First-principles data

crystal  space group  case  theory  remark  result  expt.
high-pressure clinoenstatite (magnesium metasilicate)  -  lead replacing silicon, 1/8 substitution  HSE06  -  lattice parameter a 9.596 Å; b-axis length 8.947 Å; lattice parameter c 5.101 Å; ⟨dNN⟩ (dopant site, 4-fold coordination) 2.026 Å; change in average atomic volume 4.520 %  -
bcc vanadium  -  -  r2SCAN  -  lattice parameter a 2.986 Å  a = 3.032 Å (polycrystal, from Archimedes density)
Cd3SeTe2  P-4m2  S substituting for Te (site 2 of 3), 1 in 8  r2SCAN  -  lattice parameter a 4.506 Å; lattice parameter c 18.98 Å; ⟨dNN⟩ (dopant site, 4-fold coordination) 2.581 Å; change in average atomic volume -2.680 %  -
Mg1 O8 Rh3 Zn2  R-3m  -  r2SCAN  -  lattice parameter a 6.054 Å; lattice parameter c 14.32 Å  -
Al1 B2 Mg2 Rh5  P4/mbm  gallium replacing boron, 1/8 substitution  r2SCAN  -  lattice parameter a 9.374 Å; lattice parameter c 2.947 Å; ⟨dNN⟩ (dopant site, 6-fold coordination) 2.340 Å; change in average atomic volume 2.469 %  -
C1 Mg1 Ti2  R-3m  -  r2SCAN  -  lattice parameter a 3.089 Å; lattice parameter c 22.30 Å  -
Fe8 Mg3 Nb1  Cm  -  r2SCAN  -  lattice parameter a 8.514 Å; b-axis length 4.916 Å; lattice parameter c 8.514 Å  -
chalcopyrite cadmium germanium arsenide  -  ruthenium replacing germanium, 25% Ru-doped  HSE06  -  lattice parameter a 5.954 Å; lattice parameter c 11.29 Å; ⟨dNN⟩ (dopant site, 4-fold coordination) 2.352 Å; change in average atomic volume -1.250 %  -
antiperovskite Mn4N  Pm-3m  -  r2SCAN  -  lattice parameter a 3.990 Å; density 6.112 g/cm^3; average nearest-neighbor distance 2.160 Å; mean bond length at the Mn site for 2-fold coordination 2.201 Å  a = 3.857 Å (perovskite), density 6.789 g/cm³ (X-ray density)
Ca1 Ni3 Si2  P6/mmm  zinc replacing silicon, 1/12 substitution  r2SCAN  -  lattice parameter a 5.180 Å; lattice parameter c 3.583 Å; ⟨dNN⟩ (dopant site, 6-fold coordination) 2.411 Å; change in average atomic volume 0.590 %  -
Ag5 Mg4 Sn1  P4/mmm  -  r2SCAN  -  lattice parameter a 3.430 Å; lattice parameter c 15.95 Å; density 6.685 g/cm^3; average nearest-neighbor distance 2.883 Å; minimum nearest-neighbour distance 2.858 Å  -
ordered GaP0.5As0.5  Pmc21  -  HSE06  -  lattice parameter a 3.942 Å; b-axis length 7.887 Å; lattice parameter c 11.13 Å  -
Cd1 Hg3 Te5 Zn1  C2  aluminum replacing mercury (site 2 of 3), 1/9 substitution  r2SCAN  -  lattice parameter a 6.454 Å; b-axis length 32.55 Å; lattice parameter c 4.588 Å; ⟨dNN⟩ (dopant site, 4-fold coordination) 2.651 Å; change in average atomic volume -0.097 %  -
B12 Ba1 Y1  Fm-3m  -  r2SCAN  -  lattice parameter a 8.347 Å  -
Mo2V2S3Se5  Pm  Ta substituting for V (site 2 of 2), 1 in 4  r2SCAN+D3(BJ)  -  lattice parameter a 5.685 Å; b-axis length 3.278 Å; lattice parameter c 12.53 Å; ⟨dNN⟩ (dopant site, 6-fold coordination) 2.505 Å; change in average atomic volume 1.788 %  -
Na2LiScCl6  R3  -  r2SCAN  -  lattice parameter a 6.718 Å; lattice parameter c 17.67 Å  -
F5 H4 K1  I41/a  -  PBEsol  -  lattice parameter a 6.276 Å; lattice parameter c 12.95 Å  a = 6.384, c = 13.227 Å (scheelite type, single crystal, single-crystal X-ray diffraction)
GaAlAsSb  P-4m2  C substituting for As, 1 in 8  r2SCAN  -  lattice parameter a 4.116 Å; lattice parameter c 11.75 Å; ⟨dNN⟩ (dopant site, 4-fold coordination) 2.046 Å; change in average atomic volume -3.858 %  -
RuIr3  Pm-3m  -  r2SCAN  -  lattice parameter a 3.827 Å  -
Cr3 Hf2 Si1  P63/mmc  yttrium replacing hafnium, 8.33% Y-doped  r2SCAN  -  lattice parameter a 4.968 Å; lattice parameter c 8.283 Å; ⟨dNN⟩ (dopant site, 16-fold coordination) 2.996 Å; change in average atomic volume 0.994 %  -
Ca2AgGa5  Cmcm  -  PBEsol  -  lattice parameter a 4.234 Å; b-axis length 16.66 Å; lattice parameter c 9.121 Å; density 5.540 g/cm^3; average nearest-neighbor distance 2.697 Å; minimum nearest-neighbour distance 2.524 Å  -
magnesium orthotitanate  P4122  -  r2SCAN  -  lattice parameter a 5.974 Å; lattice parameter c 8.392 Å  a = 5.977, c = 8.416 Å (powder XRD)
Bi1 I1 O4  Pca21  phosphorus replacing oxygen (site 2 of 4), 1/16 substitution  r2SCAN+D3(BJ)  -  lattice parameter a 5.720 Å; b-axis length 11.26 Å; lattice parameter c 5.814 Å; mean nearest-neighbor distance dNN of the dopant site 2.458 Å; change in average atomic volume 5.083 %  -
Cr5 Rh1  P4/mmm  -  PBEsol  doubtful  lattice parameter a 2.830 Å; lattice parameter c 8.787 Å; density 8.560 g/cm^3; average nearest-neighbor distance 2.440 Å; minimum nearest-neighbour distance 2.396 Å  -